{"formula": "Al6CuNiMo2", "sg": "Amm2, #38", "xc": "GGA-PBEsol", "remark": "doubtful", "DOS near E_F (about ±0.2 eV) [states/eV per atom]": 0.454}
{"formula": "Pt3Sc2Mg2", "sg": "R-3m, #166", "xc": "PET-OMat-S (machine-learned potential)", "atomic volume [A^3/atom]": 18.9}
{"formula": "Cr2Y2C3", "sg": "C2/m, #12", "xc": "r2SCAN+rVV10+SOC", "DOS near E_F (about ±0.2 eV) [states/eV per atom]": 0.626}
{"formula": "V2HgZnO7", "sg": "C2, #5", "case": "C2 chemical order, 33% hetero-pairs", "xc": "MS2", "remark": "doubtful: it includes the strain energy of another functional's geometry", "formation energy per atom [eV/atom]": -1.74}
{"formula": "NiCo6Pt", "sg": "P-6m2", "xc": "GGA-PBEsol", "DOS near E_F (about ±0.2 eV) [states/eV per atom]": 0.704, "spin polarization ratio near the Fermi energy [%]": -51.44, "largest on-site spin moment [μ_B]": 1.682, "magnetocrystalline anisotropy energy (positive for an easy axis) [meV/atom]": -0.006, "magnetocrystalline anisotropy energy density (positive for an easy axis) [MJ/m³]": -0.083, "M_orb for the most magnetic atomic species [μ_B]": 0.066}
{"formula": "Al6Se5S", "sg": "P3m1, #156", "case": "under biaxial strain of +3% in the (0001) plane, other dimensions fixed", "xc": "EV93", "calculated min. direct gap [eV]": 2.119}
{"formula": "Co3Mn", "sg": "P-6m2, #187", "xc": "HSE06", "DOS near E_F (about ±0.2 eV) [states/eV per atom]": 0.417, "spin polarization ratio near the Fermi energy [%]": -52.03, "largest on-site spin moment [μ_B]": 3.390, "measured": "Co0.75Mn0.25 (alloy, Fm-3m): ordered moment = 0.6 μB (for Co, average moment)"}
{"formula": "MgSrBa2Te4", "sg": "P2/m, #10", "xc": "r²SCAN", "density [g/cc]": 4.924, "average nearest-neighbor distance [Å]": 3.264, "unit-cell edge length a [Å]": 8.226, "cell parameter along the b axis [Å]": 4.736, "lattice parameter c [Å]": 8.236, "β angle of the conventional unit cell [deg]": 109.5}
{"formula": "SnMgLi2S4", "sg": "I-4, #82", "xc": "HSE06", "formation energy per atom [eV/atom]": -1.15}
{"formula": "ordered Mo3As0.75P0.25", "sg": "Fm-3, #202", "xc": "GGA-PBEsol", "formation energy per atom [eV/atom]": -0.10}
{"formula": "CdSr2Sb2", "sg": "Cmc21, #36", "xc": "SevenNet-l3i5 (machine-learned potential)", "atomic volume [A^3/atom]": 34.1}
{"formula": "D022 TaAl3", "sg": "I4/mmm", "xc": "r²SCAN", "incompressibility [GPa]": 144}